Task: estimate the PBEsol+DMFT result for Ru₂Si (Fm3̄m, #225) (under an applied pressure of 8 GPa).
Answer: computed band gap 0.00 eV

Q: What does DFT (PBEsol) give for ScYSe3 (P21/m)?
A: The directional harmonic mean hole mass ⟨1/mh*⟩⁻¹ is 0.423 m_0, the Hill-averaged shear modulus GH is 22.41 GPa, the modulus of elasticity (Hill average) is 55.56 GPa, the Poisson's ratio from the Hill-averaged bulk and shear moduli is 0.240 and the longitudinal sound speed in the polycrystalline material is 3.693 km/s.

Task: estimate the DFT-LDA result for BaTeI (Immm).
Answer: directional harmonic mean hole mass ⟨1/mh*⟩⁻¹ 1.298 m_0

Task: estimate the optB88-vdW result for CuPdSi₂ (P4/mmm, #123).
Answer: N(E) within ~0.2 eV of EF 0.389 states/eV per atom

Q: What does DFT (PBEsol) give for β-BeO (+1% axial strain in the [110] direction)?
A: The computed minimum direct energy gap is 7.065 eV.
When unstrained BeO (wurtzite, P63mc) is measured, the band gap is 10.6 eV.

Q: What does DFT (r2SCAN) give for S₂SeTe₂Zn₅ (Cm, #8)?
A: The E_form is -0.75 eV per atom.

Q: What does DFT (PBEsol) give for BiO₄Sc (C2/c, #15)?
A: The speed of sound (shear waves, polycrystal) is 2.661 km/s and the Debye temperature from elastic wave velocities is 389.5 K.

Task: estimate the PET-OMAD-S (machine-learned potential) result for beta-Br₂Sr (Fm3̄m, #225).
Answer: volume per atom 32.5 Å^3/atom
As measured, Br2Sr (P4/n) has a volume of 32.08 Å³/atom (diffraction).

Task: estimate the PET-MAD-S 1.6 (machine-learned potential) result for BCaKN₂ (I4̄m2, #119) (remark: without LO-TO splitting).
Answer: top zone-centre optical mode 1626 cm-1

Task: estimate the DFT (PBEsol) result for CsLuSeTe (R3m, #160).
Answer: bulk modulus 34 GPa

Q: What does hybrid DFT (HSE06) give for BaGe₃Zn (I4mm, #107)?
A: The computed band gap is 0.00 eV.

Task: estimate the PBE0 result for BaH₆Mg₂ (P4/mmm, #123) (remark: without LO-TO splitting).
Answer: top zone-centre optical mode 1802 cm-1

Task: estimate the TM result for SnZnS2 (P-3m1).
Answer: volume per atom 19.7 Å^3/atom

Task: estimate the PET-OMAD-S (machine-learned potential) result for BeRuTi₂ (P4/mmm, #123).
Answer: speed of sound (shear waves, polycrystal) 3.163 km/s and Debye temperature from elastic wave velocities 443.2 K

Q: What does DFT (PBEsol) give for AlAs₂In₃Sb₂ (R3m, #160) (-1.2% (0001) biaxial strain)?
A: The computed band gap is 0.00 eV.

Task: estimate the SevenNet-0 (machine-learned potential) result for Al₂Ge₂O₇ (C2/m, #12).
Answer: volume per atom 11.0 Å^3/atom
In the lab, Al2Ge2O7 (C2/c) shows a volume of 11.39 Å³/atom (diffraction).